Simulation summary

Compound & Symmetry & Case & Method & Remark & Energy of formation [eV/atom] & expt. \\
\hline
TaVO5 & I4mm & - & PW91 & - & -2.55 & - \\
ordered GeS1.75Se0.25 & R3m & - & SevenNet-l3i5 (machine-learned potential) & - & -0.17 & - \\
LaY2GaO6 & P3m1 & - & MACE-MPA-0 (machine-learned potential) & - & -3.03 & - \\
CoNiPBr & P3m1 & - & DFT-PBE & - & 0.01 & - \\
Zn2InGa3O8 & R-3m & - & DFT-PBE & doubtful: it includes the strain energy of another functional's geometry & -1.67 & - \\
NaHg3O2 & Pmma & - & SevenNet-0 (machine-learned potential) & doubtful: it includes the strain energy of another functional's geometry & -0.36 & - \\
Ta3AlC2 & P63/mmc & - & DFT-PBEsol & - & -0.64 & - \\
cubic perovskite PZO & - & input space group Pmmm, No. 47 & MACE-MPA-0 (machine-learned potential) & - & -2.54 & - \\
Cs2WI6 & Fm-3m & - & DFT-PBEsol & - & -0.92 & - \\
RuCo3Ni2 & Pmmm & - & MS2 & doubtful: it includes the strain energy of another functional's geometry & 0.05 & - \\
In6PAs2Sb3 & P3m1 & - & PET-OMat-S (machine-learned potential) & - & -0.14 & - \\
Ti3CrN4 & C2/m & - & DFT-PBEsol & - & -1.58 & - \\
Li2HOCl & Pnma & - & DFT-PBE & - & -1.71 & - \\
Ag2PbSbI & P3m1 & - & DFT (LDA) & - & -0.10 & - \\
ordered LaSe0.75S0.25 & Pm-3m & - & DFT-PBE & - & -2.02 & - \\
YGa2N3 & P3m1 & - & PET-MAD-S 1.6+D3(BJ) (machine-learned potential) & - & -0.90 & - \\
Sc2GaN3 & Immm & - & DFT-PBE & - & -1.22 & - \\
Sn3SSe2 & P-3m1 & - & DFT-PBEsol & - & -0.23 & - \\
Ga3AlSb2As2 & Cm & - & SevenNet-0 (machine-learned potential) & - & -0.26 & - \\
lanthanum scandate & P2/m & - & DFT-PBE & - & -3.30 & - \\
platinum diantimonide & P-3m1 & - & optB86b-vdW & doubtful: it includes the strain energy of another functional's geometry & -0.31 & PtSb2 (Pa-3): formation enthalpy = -159.6 kJ/mol (powder, high-temperature direct synthesis calorimetry) \\
HgZn3S2Se2 & Pmm2 & - & r2SCAN+D3(BJ) & doubtful: it includes the strain energy of another functional's geometry & -0.73 & - \\
Na2TaNbO6 & Amm2 & - & DFT (LDA) & - & -2.70 & - \\
Pb2Zn2SSe3 & Pm & - & DFT-r2SCAN & - & -0.68 & - \\